{"formula": "In2SSeTe", "sg": "Cm", "xc": "mTASK", "computed band gap [eV]": 1.73}
{"formula": "NaBaBO3", "sg": "C2/m", "xc": "HSE06 hybrid DFT", "computed smallest direct gap [eV]": 5.529}
{"formula": "Co4NiNb", "sg": "F-43m", "xc": "DFT (PBEsol)", "volume [Å³/atom]": 11.5}
{"formula": "TiHfGe", "sg": "I4/mmm", "xc": "DFT-LDA", "density of states within about 0.2 eV of the Fermi level [states/eV per atom]": 0.909}
{"formula": "CoSc2", "sg": "I4/mcm", "xc": "HSE03", "volume [Å³/atom]": 18.5, "experiment": "volume = 19.04 Å³/atom (diffraction)"}
{"formula": "V5ZrO3", "sg": "P31m", "xc": "DFT (PBEsol)", "remark": "without LO-TO splitting", "highest zone-center phonon frequency [cm-1]": 570}
{"formula": "MnSrCs2I6", "sg": "Fm-3m", "xc": "DFT-LDA", "hole mass (harmonic mean over directions) [m_e]": 0.683, "largest spin moment on one atom [μB]": 4.292}
{"formula": "PtZr2S6", "sg": "P-3m1", "case": "uniaxial [1-100] strain of +2%", "xc": "rVV10", "lowest optical phonon at the zone centre (negative if imaginary) [cm⁻¹]": 26.97}